Simulation summary

DFT-PBE predicts that lithium carbodiimide (#139) has a volume of 12.0 Å³/atom. Experimentally, Li2CN2 (I4/mmm) has a volume of 11.78 Å³/atom (diffraction).

DFT (r2SCAN) gives BeF2 (P63/mmc) a volume of 18.6 Å³/atom. In experiments on BeF2 (P6222), the volume is 12.43 Å³/atom (diffraction).